[r2SCAN] Nb12InSn3(012) surface (Pmmm): γ_surf = 2.10 J m⁻²
[r2SCAN+rVV10] Y5Al3 (P63/mcm): mean atomic volume = 27.3 Å3/atom
[r2SCAN] CaSc5Pd6 (P4/mmm): shear elastic modulus = 37 GPa, Young's modulus E = 98 GPa
[r2SCAN] Pd4CdSi2 (P42/mnm): shear elastic modulus = 40 GPa, Young's modulus E = 109 GPa
[HSE06] perovskite HoScO3 (remark: 4f levels left out): computed lowest direct bandgap = 6.40 eV [experiment: HoScO3 (Pnma): band gap = 5.95 eV (film, ellipsometry)]
[r2SCAN] NaSi (C2/c): B_0 = 21 GPa [experiment: bulk modulus = 24 GPa (powder, Murnaghan equation of state)]
[a search for surface states (r2SCAN)] Zn(IO3)2 (P21): computed extent of unoccupied surface states into the band gap = 0.00 eV, computed intrusion of filled surface bands into the bulk gap = 0.02 eV, computed energy range of the band gap covered by surface states = 0.02 eV
[r2SCAN] Ti35V (P-6m2): site magnetic moment (max.) = 1.75 μ_B, saturation magnetization = 0.00 T, abs((N_↑ − N_↓)/(N_↑ + N_↓)) at E_F = 0.00 %, energy of the lowest non-ferromagnetic order relative to the ferromagnetic state = -11 meV per magnetic atom